First-principles data

mBEEF gives Zr3Pt3Ge2C (I-4m2) a conduction-band effective mass of 0.15 m_e. DFT-LDA gives the titanium nickel silicide TiNiSi4 (R-3m) (remark: without LO-TO splitting) a top zone-centre optical mode of 422 cm⁻¹. DFT-LDA predicts that Ca2SrSSe2 (Immm) has a formation energy per atom of -2.2 eV per atom. r²SCAN predicts that the sodium nickel oxide Na2NiO2 (P-3m1) has a magnetic moment of 0.3 Bohr magnetons per atom. r²SCAN gives A15 Nb3Ge (Pm-3n) (-0.75% uniaxial strain along [110]) a mean atomic volume of 17 Å³/atom. Experimentally, unstrained Nb3Ge (Pm-3n) has a volume of 17.25 Å³/atom (diffraction). r²SCAN predicts that Zn4MgS3Se2 (R3m) ([1-100] axis strained uniaxially by +1.2%) has a strain energy of 0.784 meV per atom and a uniaxial stress (+ tensile, − compressive) of 0.982 GPa. r²SCAN predicts that Cd3ZnS2Te2 (Fmm2) (remark: doubtful) has a mean electronic dielectric constant ε∞ of 6.750 and an orientationally averaged refractive index in the long-wavelength limit of 2.598. GGA-PBEsol gives CoPt2Pd intermetallic (P4/mmm) a mean atomic volume of 14 Å³/atom.